DFT results

Formula, Space group, Case, Method, Remark, Result, experiment
Cl3FeK, Pnma, (010) plane strained biaxially by +1.5%, GGA-PBEsol, -, a 8.712 Å; unit-cell edge length b 3.629 Å; lattice constant c 14.40 Å; crystal density 2.937 g/cc; average nearest-neighbour interatomic distance 2.560 Å; shortest K nearest-neighbour distance 3.144 Å, "Cl3FeK (Pnma): a = 8.715, b = 3.845, c = 14.15 Å (diffraction, on the paper's own axes)"
AgNdNi6O8, R-3, -, PBE+U, -, a 8.178 Å; lattice constant c 9.812 Å, -
MgMnS2, P-4m2, -, GGA-PBE, doubtful, direction-averaged hole mass mh (harmonic mean) 1.766 m_0, -
cubic perovskite yttrium monoaluminate, -, -, GGA-PBEsol, -, min. optical phonon freq. at Γ (imag. as negative) -81.55 cm⁻¹; direction-averaged optical dielectric constant 4.682, "YAlO3 (orthorhombic distorted perovskite (Pbnm), Pnma): electronic permittivity 3.677 (single crystal, along a, 300 K, spectroscopic ellipsometry)"
Ba2MnNiO6, P4/mmm, -0.5% uniaxial strain along [110], revPBE, -, magnetization M 0.41 μB per atom, -
MgTe4Y2, P-6m2, -, revPBE, -, direction-averaged hole mass mh (harmonic mean) 0.767 m_0, -
CrN3NbZr, Imm2, -, GGA-PBEsol, -, density of states within about 0.2 eV of the Fermi energy 0.456 states/eV per atom; spin polarisation near the Fermi level 6.53 %; maximum local spin moment 2.285 μB, -
Hg2SSe, R3m, -, Stillinger-Weber (force field), -, volume 26.6 Å³ per atom, -
Pb2SSe, P4/mmm, "under uniaxial strain of +2% in the [001] direction, other dimensions fixed", GGA-PBEsol, -, strain energy 4.287 meV/atom; stress along the uniaxial loading direction (positive for tension) 2.490 GPa, -
AuCu2In2, P3m1, at the lattice parameters of Ni2AuIn2, rev-vdW-DF2, -, density of states within about 0.2 eV of the Fermi energy 0.241 states/eV per atom, -
BaCa2Ti3O9, Cmmm, -, GGA-PBEsol, -, volume 11.8 Å³ per atom, -
monoclinic indium digermanate, -, uniaxial strain ∥ [001]: +1.2%, HSEsol, -, calculated band gap 3.68 eV, unstrained In2Ge2O7 (C2/m): band gap 4.43 eV
BaSrZr2O6, Imm2, at 16 GPa, GGA-PBEsol, -, volume 13.0 Å³ per atom, -
In3Sb, Pmm2, -, r²SCAN, -, volume 27.8 Å³ per atom, -
GeSc2Te4, -, "2D form, εxx = +2.4%, other strain components zero, x ∥ shortest lattice vector", HSE, -, calculated band gap 1.38 eV, -
S3SeW2, -, 2D form, HSE03, -, calculated minimum direct band gap 2.205 eV, -
MnPTe3, C2, -, LDA+U, -, maximum local spin moment 3.856 μB, -
BaO6PbTi2, Amm2, -, HSE03, -, calculated minimum direct band gap 3.474 eV, -
14H-carborundum, -, -, GGA-PBEsol, -, E_f -0.27 eV atom⁻¹, SiC (phase not stated): formation enthalpy -15 kcal/mol (298 K)
Ga3InO6, Cm, -, DFT-LDA, doubtful: it includes the strain energy of another functional's geometry, E_f -2.04 eV atom⁻¹, -
SSeTi, P-6m2, -, optB88-vdW, -, volume 21.1 Å³ per atom, -
BiS5Ta, Pm, -, GGA-PBE, -, avg. NN distance at the Bi site (6 neighbors) 3.192 Å, -
F6GdRbZn, P21/m, -, PBE+U, -, volume 16.4 Å³ per atom, -
Ag2Cu8TaY, R3m, (0001) plane strained biaxially by -1%, SevenNet-l3i5 (machine-learned potential), -, volume 14.2 Å³ per atom, -